palmierite-type Ba3O8V2, -1.5% uniaxial deformation along [1-100]; r2SCAN; a-axis lattice constant: 5.733 Å; length of lattice vector c: 21.42 Å; calculated density: 5.191 g/cm^3; ⟨d_NN⟩: 1.929 Å; minimum first-shell coordination distance d_min of Ba: 2.622 Å; distance from Ba to its farthest first-shell neighbor: 2.966 Å; vs measured: unstrained Ba3O8V2 (hexagonal, R-3m): density = 5.14 g/cm³ (298 K); unstrained Ba3O8V2 (R-3m): a = 5.781, c = 21.289 Å (powder X-ray diffraction)
CaC2N2Se2 (space group C2/c), +2.4% uniaxial strain along [010]; HSE06; a-axis lattice constant: 10.21 Å; lattice parameter b: 6.703 Å; length of lattice vector c: 7.942 Å; calculated density: 3.058 g/cm^3; ⟨d_NN⟩: 1.545 Å; minimum first-shell coordination distance d_min of N: 1.171 Å
F8Sn2Zr (space group C2/m, No. 12), +1.2% biaxial strain parallel to (001); rVV10; a-axis lattice constant: 10.50 Å; lattice parameter b: 7.793 Å; length of lattice vector c: 4.906 Å; calculated density: 4.201 g/cm^3; ⟨d_NN⟩: 2.106 Å; minimum first-shell coordination distance d_min of Sn: 2.223 Å
MoO4Zn (space group I41/a, No. 88), at p = 8 GPa; r2SCAN; a-axis lattice constant: 4.770 Å; length of lattice vector c: 10.88 Å; calculated density: 6.044 g/cm^3; ⟨d_NN⟩: 1.826 Å; minimum first-shell coordination distance d_min of O: 1.786 Å; distance from O to its farthest first-shell neighbor: 1.786 Å; vs measured: MoO4Zn (P-1) at ambient pressure: density = 4.34 g/cm³
Cd6Te5Se (space group Cm); HSE06; a-axis lattice constant: 22.68 Å; lattice parameter b: 4.592 Å; length of lattice vector c: 7.945 Å; calculated density: 5.624 g/cm^3; ⟨d_NN⟩: 2.781 Å; angle β between the conventional lattice vectors a and c: 96.66 deg
CoGaGe (space group F-43m, No. 216); r2SCAN; a-axis lattice constant: 5.586 Å; calculated density: 7.671 g/cm^3; ⟨d_NN⟩: 2.419 Å
Mo3TaTi2 (space group Pm, No. 6); r2SCAN; a-axis lattice constant: 4.383 Å; lattice parameter b: 3.203 Å; length of lattice vector c: 7.252 Å; calculated density: 9.657 g/cm^3; ⟨d_NN⟩: 2.716 Å; average distance between Ta and its 14 nearest neighbours: 2.950 Å
CdMgS4Zn2 (space group I-42m, No. 121), -1.5% uniaxial deformation along [110]; r2SCAN; a-axis lattice constant: 5.508 Å; length of lattice vector c: 11.37 Å; calculated density: 3.811 g/cm^3; ⟨d_NN⟩: 2.379 Å; minimum first-shell coordination distance d_min of Zn: 2.345 Å; distance from Zn to its farthest first-shell neighbor: 2.352 Å
SSe (space group P1, No. 1), +3% biaxial strain parallel to (010); HSE06+D3; a-axis lattice constant: 4.740 Å; lattice parameter b: 4.548 Å; length of lattice vector c: 9.511 Å; calculated density: 3.104 g/cm^3; ⟨d_NN⟩: 2.155 Å; minimum first-shell coordination distance d_min of S: 2.037 Å; vs measured: unstrained SSe (phase not stated): density = 3.056 g/cm³ (273 K)
CdMgSTe (space group Pmm2); r2SCAN (remark: doubtful: a label or description may not fit the structure that was computed); a-axis lattice constant: 4.351 Å; lattice parameter b: 4.374 Å
GeO4Si (space group I41md, No. 109), +2% uniaxial deformation along [110]; r2SCAN; a-axis lattice constant: 6.116 Å; length of lattice vector c: 5.526 Å; calculated density: 5.295 g/cm^3; ⟨d_NN⟩: 1.782 Å; minimum first-shell coordination distance d_min of O: 1.759 Å; distance from O to its farthest first-shell neighbor: 1.889 Å
AuSbSr (space group P-6m2, No. 187); r2SCAN; a-axis lattice constant: 4.708 Å; length of lattice vector c: 13.29 Å; calculated density: 7.937 g/cm^3; ⟨d_NN⟩: 2.971 Å; minimum first-shell coordination distance d_min of Au: 2.718 Å; distance from Au to its farthest first-shell neighbor: 2.721 Å